DFT results

| Compound | Symmetry | Case | expt. | Functional | Result |
|---|---|---|---|---|---|
| Ni₄PtZr | F4̄3m | under an applied pressure of 7.5 GPa | - | DFT-r2SCAN | cell length a 6.654 Å; calculated density 11.75 g/cm^3; average nearest-neighbor distance 2.477 Å; shortest bond length from Pt to its first coordination sphere 2.757 Å; maximum distance from Pt to its first-shell neighbors 2.881 Å; change in cell volume -3.106 % |
| wurtz-kesterite ZnCu₂SiS₄ | - | biaxial ε∥ = +1.5%, (001) plane | ZnCu2SiS4 (Pc): a = 6.134 Å (synchrotron powder X-ray diffraction, on the paper's own axes); unstrained ZnCu2SiS4 (orthorhombic wurtz-stannite, Pmn21): density 3.94 g/cm³ (observed) | DFT-r2SCAN | cell length a 6.204 Å; lattice parameter b 6.465 Å; unit cell dimension c 9.566 Å; calculated density 3.966 g/cm^3; average nearest-neighbor distance 2.214 Å; shortest bond length from Si to its first coordination sphere 2.153 Å |
| In2Al4AsP3Sb2 | C2 | - | - | DFT-r2SCAN | cell length a 5.866 Å; lattice parameter b 17.62 Å; unit cell dimension c 5.866 Å; calculated density 4.101 g/cm^3; average nearest-neighbor distance 2.482 Å; lattice parameter β (conventional cell) 90.46 degrees |
| BaNi3 | R-3m | +2% uniaxial strain along [0001] | - | DFT-r2SCAN | cell length a 4.077 Å; calculated density 6.668 g/cm^3; average nearest-neighbor distance 2.505 Å; average lateral strain -0.159 % |
| Pb2CdS2Se | Cm | - | - | DFT-r2SCAN | cell length a 17.72 Å; lattice parameter b 4.257 Å; unit cell dimension c 4.403 Å; calculated density 6.883 g/cm^3; average nearest-neighbor distance 2.674 Å; lattice parameter β (conventional cell) 103.4 degrees |
| Fe₂BaC₂ | I4/mmm | biaxial ε∥ = -3%, (001) plane | - | DFT-r2SCAN | cell length a 3.398 Å; unit cell dimension c 11.49 Å; calculated density 6.837 g/cm^3; average nearest-neighbor distance 2.140 Å; shortest bond length from Fe to its first coordination sphere 1.885 Å; maximum distance from Fe to its first-shell neighbors 1.885 Å |
| PbSi₂CGe₂ | P3m1 | biaxial ε∥ = +3%, (112̄0) plane | - | DFT-r2SCAN | cell length a 3.940 Å; unit cell dimension c 9.746 Å; calculated density 5.446 g/cm^3; average nearest-neighbor distance 2.227 Å; shortest bond length from C to its first coordination sphere 1.886 Å; maximum distance from C to its first-shell neighbors 1.886 Å |
| B2 AlCo | - | - | a = 2.854 Å (β), density 6.1 g/cm³ | DFT-r2SCAN | cell length a 2.823 Å; calculated density 6.340 g/cm^3; average nearest-neighbor distance 2.445 Å; shortest bond length from Al to its first coordination sphere 2.445 Å; maximum distance from Al to its first-shell neighbors 2.445 Å |
| 4H-ZnS | - | - | a = 3.81, c = 12.46 Å (4H); ZnS (α, P63mc): density 4.087 g/cm³ | DFT-HSE06 | cell length a 3.836 Å; unit cell dimension c 12.55 Å; calculated density 4.048 g/cm^3; average nearest-neighbor distance 2.350 Å; shortest bond length from Zn to its first coordination sphere 2.349 Å; maximum distance from Zn to its first-shell neighbors 2.354 Å |
| Cu2CoCrO4 | C2/m | +1.2% biaxial strain in the (001) plane | - | DFT-PBEsol | cell length a 4.949 Å; lattice parameter b 2.921 Å; unit cell dimension c 11.28 Å; calculated density 6.149 g/cm^3; average nearest-neighbor distance 1.855 Å; shortest bond length from O to its first coordination sphere 1.824 Å |
| SnSi₄Ge₂C | Cm | - | - | DFT-r2SCAN | cell length a 12.45 Å; lattice parameter b 3.738 Å; unit cell dimension c 6.697 Å; calculated density 4.199 g/cm^3; average nearest-neighbor distance 2.189 Å; lattice parameter β (conventional cell) 99.81 degrees |
| SnK₂Se₃ | P1̄ | biaxial ε∥ = -0.5%, (001) plane | unstrained SnK2Se3 (triclinic, P-1): density 3.53 g/cm³ (single crystal, calculated from X-ray cell) | DFT-r2SCAN | cell length a 6.904 Å; lattice parameter b 7.613 Å; unit cell dimension c 8.711 Å; calculated density 3.565 g/cm^3; average nearest-neighbor distance 2.793 Å; shortest bond length from Se to its first coordination sphere 2.475 Å |